When lanthanum arsenate (LaAsO₄) (I4₁/amd) is calculated with r2SCAN (remark: without LO-TO splitting), the highest zone-center phonon frequency is 854 cm⁻¹.
We ran MS-PBEl on TaSnS₃Se (P3m1) (remark: doubtful: it includes the strain energy of another functional's geometry) and found that its formation energy is -0.5 eV per atom.
We ran rVV10 on NbSi2 (Cmcm) and found that its volume is 16 Å³ per atom. In experiments on NbSi2 (P6222), the volume is 14.60 Å³/atom (diffraction).
We ran AM05 on the magnesium cadmium mercury sulfide Mg₂CdHg₄S₇ (R3m) (+0.5% (0001) biaxial strain) and found that its volume is 25 Å³ per atom.
We ran optPBE-vdW on Ta₇Mo intermetallic (Cmmm) (-1.6% (010) biaxial strain) and found that its volume is 18 Å³ per atom.
We ran HSE03 on the potassium copper phosphide KCu₄P₃ (R3̄m) and found that its volume is 18 Å³ per atom.
We ran HSE06 on zinc-blende cadmium selenide (+1% strain applied along the [110] axis) and found that its theoretical smallest direct gap is 1.474 eV. When unstrained CdSe (sphalerite, F-43m) is measured, the band gap is 1.7 eV (300 K, direct).
When the lanthanum tin oxide La₃SnO (Imm2) is calculated with BLYP, the density of states within about 0.2 eV of the Fermi level is 0.959 states/eV per atom.
When Fe₅NiGa₂ intermetallic (I4/mmm) (-1% (100) biaxial strain) is calculated with CHGNet 0.3.0 (machine-learned potential), the volume is 12 Å³ per atom.
When Mg₂RuCd intermetallic (Imm2) is calculated with r2SCAN, the theoretical band gap is 0.0 eV.
When the rubidium chromium bromide Rb₂CrBr₄ (I4/mmm) is calculated with r2SCAN, the lowest optical phonon at the zone centre (negative if imaginary) is 48.43 cm⁻¹.
When MnFe₃ intermetallic (Pm3̄n) is calculated with MEAM (force field), the bulk modulus is 148 GPa.